Calculated properties

When tetragonal CuHfSiAs (space group No. 129) is calculated with r²SCAN, the density is 9.03 g/cc, the ΔE vs. competing phases is 11 meV atom⁻¹, the cohesive energy per atom is 5.04 eV atom⁻¹ and the electronic density of states at the Fermi level N(EF) is 0.149 per eV per atom. We ran r²SCAN on monoclinic Lu4O5S (space group No. 10) and found that its heat of formation is -3.57 eV atom⁻¹. When gamma-tellurium dioxide is calculated with HSE, the theoretical minimum direct band gap is 4.57 eV, the theoretical band gap with SOC is 4.11 eV, the density is 5.37 g/cc and the ΔE vs. competing phases is 6 meV atom⁻¹. In the lab, TeO2 (alpha-TeO2 (paratellurite), P41212) shows a smallest direct gap of 3.79 eV (powder, diffuse reflectance spectroscopy). In the lab, TeO2 (paratellurite, P41212) shows a density of 5.9 g/cm³ (single crystal, 293 K). In the lab, TeO2 (α, P41212) shows an optical gap of 3.75 eV. When cubic Bi4Au3La3 (space group No. 220) is calculated with GGA-PBE, the heat of formation is -0.83 eV atom⁻¹. When rhombohedral ordered SrTe0.5S0.5 (space group No. 166) is calculated with r²SCAN, the ε∞ (r2SCAN) is 4.91. When tetragonal Ga2ZnGeN4 (space group No. 82) is calculated with PBEsol, Reuss's bound at 300 K, the Reuss-averaged bulk modulus at room temperature (PBEsol) is 180.2 GPa. We ran HSE on Ba2AuI5 (space group C2/m) and found that its mean atomic volume is 50.7 Å^3/atom. We ran HSE on rhombohedral ThAl2CaO6 (space group No. 155) and found that its heat of formation is -3.38 eV atom⁻¹. We ran r²SCAN on tetragonal Cu4CsSe3 (space group No. 123) and found that its density is 6.14 g/cc, its ΔE vs. competing phases is 20 meV atom⁻¹, its cohesive energy per atom is 3.44 eV atom⁻¹ and its electronic density of states at the Fermi level N(EF) is 0.46 per eV per atom. When RbKSn2 (space group C2/c) is calculated with r²SCAN, the density is 3.58 g/cc, the ΔE vs. competing phases is 5 meV atom⁻¹ and the cohesive energy per atom is 2.40 eV atom⁻¹. When Ba3CoNb2O9 (space group P-3m1) is calculated with r²SCAN, the heat of formation is -2.96 eV atom⁻¹. We ran r²SCAN on Eu4Sb2O (space group I4/mmm) and found that its net magnetic moment μ is 4.00 Bohr magnetons per atom.